DFT results

Ca2TiPbO6 (Fm-3m) | MACE-MPA-0 (machine-learned potential) | frequency of the lowest Γ-point optical mode (negative values denote imaginary frequencies): -235.7 1/cm
LiGaO2 (P3m1) | MACE-MPA-0 (machine-learned potential) | V/N: 11.2 Å³ per atom [measured: LiGaO2 (Pna21): volume = 10.75 Å³/atom (diffraction)]
Al<sub>4</sub>Ga<sub>4</sub>P<sub>5</sub>As<sub>3</sub> (#8) | DFT (PBE) (remark: doubtful) | conduction-band effective mass: 0.17 m_e
GeSiO<sub>4</sub> (#65), fixed SnSiO<sub>4</sub> cell | HSE06 hybrid DFT | calculated bandgap: 2.60 eV
FeCoGa<sub>2</sub> (#4) | SevenNet-l3i5 (machine-learned potential) | V/N: 13.0 Å³ per atom
mercuric oxide (#186) | PBEsol+D3(BJ) (remark: doubtful: it relaxed to a cell whose proportions differ from the given one's by over 8%; without LO-TO splitting) | highest-frequency Γ mode without LO–TO splitting: 307 1/cm
Mg<sub>5</sub>Cd<sub>2</sub>O<sub>7</sub> (#139) | DFT (PBE) | directional harmonic mean hole mass ⟨1/m<sub>h</sub>*⟩⁻¹: 0.686 m_e
TaNS (#14) | DFT-LDA | enthalpy of formation: -1.17 eV/atom
Ge4S3Se5 (C2), +1% biaxial strain in the (001) plane | DFT (PBE) | a-axis length: 11.36 Å | b: 6.001 Å | cell parameter along the c axis: 11.09 Å | ρ: 3.784 g/cm3 | average nearest-neighbour interatomic distance: 2.321 Å | minimum distance from Ge to its nearest neighbors: 2.264 Å
GaAlP2 (R3m), -1.5% uniaxial strain along [1-100] | GFN1-xTB (tight binding) | V/N: 21.7 Å³ per atom
Pb<sub>4</sub>SSe<sub>2</sub>Te (#156) | DFT (PBEsol) | ρ: 6.596 g/cm3 | average nearest-neighbour interatomic distance: 2.922 Å | a-axis length: 5.171 Å | cell parameter along the c axis: 12.46 Å | average distance from the Pb site to its 4 nearest neighbors: 2.981 Å
WMoRu<sub>6</sub> (#187) | DFT (PBEsol) (remark: without LO-TO splitting) | highest-frequency Γ mode without LO–TO splitting: 244 1/cm
NbOS, two-dimensional structure, -1.2% in-plane biaxial strain | DFT (PBE) | calculated bandgap: 0.00 eV
TaSiC<sub>2</sub> (#156) | MACE-MPA-0 (machine-learned potential) (remark: without LO-TO splitting) | highest-frequency Γ mode without LO–TO splitting: 988 1/cm
CdHgBr<sub>4</sub>, two-dimensional structure | HSE06@PBE | calculated bandgap: 3.42 eV
Ba<sub>2</sub>ScTaO<sub>6</sub> (#25), +3% [100] uniaxial strain | WC | calculated bandgap: 1.24 eV [measured: unstrained Ba2ScTaO6 (Fm-3m): band gap = 4.66 eV (powder, diffuse reflectance)]
ZnSn<sub>3</sub>O<sub>4</sub> (#99) | rev-vdW-DF2 | directional harmonic mean hole mass ⟨1/m<sub>h</sub>*⟩⁻¹: 0.918 m_e
CrZrF<sub>6</sub> (#225) | DFT (PBE) | electronic DOS in a window of about ±0.2 eV centered on the Fermi energy: 0.518 states/eV per atom | near-E<sub>F</sub> spin polarization: 100 % | maximum local spin moment: 3.660 Bohr magnetons
cristobalite-type boron phosphate (#82), +2.25% biaxial strain parallel to (001), zero out-of-plane strain | MACE-MPA-0+D3(BJ) (machine-learned potential) (remark: without LO-TO splitting) | highest-frequency Γ mode without LO–TO splitting: 1087 1/cm
MnPdGe (#189), ferromagnetic | revPBE | calculated bandgap: 0.00 eV
ZnLa<sub>2</sub>O<sub>4</sub> (#139) | DFT (PBEsol) | calculated bandgap: 0.39 eV
15R-ZnS (R3m), +1% uniaxial strain along [1-100] | SevenNet-0 (machine-learned potential) | energy relative to the unstrained structure: 0.540 meV atom⁻¹ | axial stress under uniaxial loading (tensile positive): 0.857 GPa
MnP-type chromium phosphide, +1.5% biaxial strain parallel to (001), zero out-of-plane strain | PET-OMat-S (machine-learned potential) | energy relative to the unstrained structure: 6.287 meV atom⁻¹ | mean in-plane stress σ<sub>∥</sub> (positive = tensile): 5.202 GPa
InAl<sub>2</sub>AsBi<sub>2</sub> (#8) | DFT (PBEsol) | bulk modulus K: 47 GPa